Calculated properties

Ti<sub>5</sub>Al<sub>2</sub>CN<sub>2</sub> (space group R-3m, #166), Bi at the Ti position (next to 6 N), on 1 of 20 sublattice sites by r²SCAN → a-axis lattice constant 3.055 Å, lattice constant c 48.68 Å, mean distance between the dopant and its 6 nearest neighbours 2.358 Å, per-atom volume change ΔV/V<sub>0</sub> 3.692 %
strontium nickel boride (SrNi<sub>12</sub>B<sub>6</sub>) (space group R-3m, #166), Au at the Ni position (3-fold site), Au doping level: 4.17% by r²SCAN → a-axis lattice constant 9.566 Å, lattice constant c 7.409 Å, mean distance between the dopant and its 3 nearest neighbours 2.299 Å, per-atom volume change ΔV/V<sub>0</sub> 2.023 %
mercury sulfide (HgS) (space group Cmc2<sub>1</sub>, #36) by PBEsol → a-axis lattice constant 4.160 Å, b-axis length 7.198 Å, lattice constant c 6.778 Å, mass density 7.614 g/cm3, average nearest-neighbour interatomic distance 2.541 Å, average nearest-neighbor distance around S (CN = 4) 2.545 Å; vs experimental value: HgS (trigonal, red, P3121): density = 8.1 g/cm³ (293 K)
Ru-Co-Ni-Al compound Ru<sub>3</sub>Co<sub>3</sub>Ni<sub>2</sub>Al<sub>4</sub> (space group P2/m, #10) by PBEsol → a-axis lattice constant 6.368 Å, b-axis length 2.906 Å, lattice constant c 8.090 Å, mass density 8.202 g/cm3, average nearest-neighbour interatomic distance 2.452 Å, conventional unit cell angle β 107.5 degrees
vanadium oxide (V<sub>2</sub>O<sub>3</sub>) (space group R-3, #148), Ti at the vanadium position (site 2 of 3), Ti doping level: 25% by PBEsol → a-axis lattice constant 4.848 Å, lattice constant c 14.63 Å, mean distance between the dopant and its 6 nearest neighbours 2.009 Å, per-atom volume change ΔV/V<sub>0</sub> 2.468 %
HfZrN2 (space group Pmmn), Na substituting for Hf, 1 in 8 by r²SCAN → a-axis lattice constant 3.167 Å, b-axis length 5.468 Å, lattice constant c 5.479 Å, mean distance between the dopant and its 6 nearest neighbours 2.361 Å, per-atom volume change ΔV/V<sub>0</sub> 0.204 %
cubic Na<sub>3</sub>PSe<sub>4</sub> (space group I-43m, #217) by r²SCAN → a-axis lattice constant 7.309 Å; vs experimental value: a = 7.309 Å (powder)
zirconium palladium silicide (ZrPd<sub>6</sub>Si<sub>4</sub>) (space group P-6m2, #187), Pt at the Pd position (11-fold site), on 1 of 36 sublattice sites by r²SCAN → a-axis lattice constant 7.125 Å, lattice constant c 3.737 Å, mean distance between the dopant and its 11 nearest neighbours 2.717 Å, per-atom volume change ΔV/V<sub>0</sub> 0.044 %
ZrTe5 (space group Cmcm) by r2SCAN+rVV10 → a-axis lattice constant 4.025 Å, b-axis length 14.79 Å, lattice constant c 13.67 Å; vs experimental value: a = 3.96, b = 14.5, c = 13.78 Å (powder X-ray diffraction, on the paper's own axes)
Ba2IrBiN (space group P4/mmm), Sb substituting for Ir, 1 in 6 by r²SCAN → a-axis lattice constant 6.150 Å, lattice constant c 3.850 Å, mean distance between the dopant and its 2 nearest neighbours 2.291 Å, per-atom volume change ΔV/V<sub>0</sub> 2.763 %
calcium vanadium oxide (CaV<sub>2</sub>O<sub>6</sub>) (space group C2/m, #12) by r²SCAN → a-axis lattice constant 10.12 Å, b-axis length 3.636 Å, lattice constant c 7.131 Å, conventional unit cell angle β 103.5 degrees; vs experimental value: a = 10.049, b = 3.671, c = 7.033 Å (powder XRD, on the paper's own axes)
TiAu4 (space group C2/m), Cd substituting for Au, 1 in 24 by r²SCAN → a-axis lattice constant 9.263 Å, b-axis length 4.008 Å, lattice constant c 6.519 Å, mean distance between the dopant and its 12 nearest neighbours 2.909 Å, per-atom volume change ΔV/V<sub>0</sub> 0.621 %
La<sub>6</sub>AsP<sub>2</sub>Te<sub>3</sub> (space group P-1, #2) by r²SCAN → a-axis lattice constant 4.397 Å, b-axis length 9.023 Å, lattice constant c 10.04 Å
In<sub>2</sub>BiSbTe<sub>4</sub> (space group P2/m, #10) by r²SCAN → a-axis lattice constant 7.803 Å, b-axis length 4.516 Å, lattice constant c 7.906 Å
Hf2TiVN4 (space group R-3m) by PBEsol → a-axis lattice constant 3.088 Å, lattice constant c 29.62 Å, mass density 10.43 g/cm3, average nearest-neighbour interatomic distance 2.151 Å, closest atom–atom distance 2.117 Å
cadmium mercury telluride (Cd<sub>2</sub>HgTe<sub>3</sub>) (space group Pmn2<sub>1</sub>, #31) by r²SCAN → a-axis lattice constant 4.644 Å, b-axis length 13.92 Å, lattice constant c 6.558 Å
TiPdAu6 (space group C2/m), Zn substituting for Pd, 1 in 4 by r²SCAN → a-axis lattice constant 8.974 Å, b-axis length 4.086 Å, lattice constant c 8.309 Å, mean distance between the dopant and its 12 nearest neighbours 2.879 Å, per-atom volume change ΔV/V<sub>0</sub> -0.096 %
L12 PtNi<sub>3</sub> (space group Pm-3m, #221), Fe at the Ni position, on 1 of 24 sublattice sites by r²SCAN → a-axis lattice constant 3.627 Å, mean distance between the dopant and its 12 nearest neighbours 2.565 Å, per-atom volume change ΔV/V<sub>0</sub> 0.323 %
PbB<sub>4</sub>O<sub>7</sub> (space group Pmn2<sub>1</sub>, #31), Ga at the Pb position, on 1 of 4 sublattice sites by HSE06 → a-axis lattice constant 10.83 Å, b-axis length 4.442 Å, lattice constant c 4.239 Å, mean distance between the dopant and its 5 nearest neighbours 2.330 Å, per-atom volume change ΔV/V<sub>0</sub> -0.756 %
zirconium manganese iron phosphide (ZrMnFeP<sub>2</sub>) (space group I-4m2, #119) by r²SCAN → a-axis lattice constant 3.775 Å, lattice constant c 9.028 Å
Sc-Ni-Pt-Au compound Sc<sub>18</sub>Ni<sub>6</sub>PtAu<sub>11</sub> (space group P31m, #157) by r²SCAN → a-axis lattice constant 8.085 Å, lattice constant c 11.55 Å
Cs<sub>2</sub>KZrOF<sub>5</sub> (space group I4mm, #107) by r²SCAN → a-axis lattice constant 6.555 Å, lattice constant c 9.344 Å
Nb-Mn-Ir compound Nb<sub>2</sub>Mn<sub>3</sub>Ir (space group P6<sub>3</sub>/mmc, #194) by r²SCAN → a-axis lattice constant 4.785 Å, lattice constant c 8.224 Å
hafnium zirconium titanium nitride (Hf<sub>2</sub>ZrTiN<sub>4</sub>) (space group P4/mmm, #123), Pb at the Zr position, on 1 of 4 sublattice sites by r²SCAN → a-axis lattice constant 4.524 Å, lattice constant c 4.528 Å, mean distance between the dopant and its 6 nearest neighbours 2.358 Å, per-atom volume change ΔV/V<sub>0</sub> 2.729 %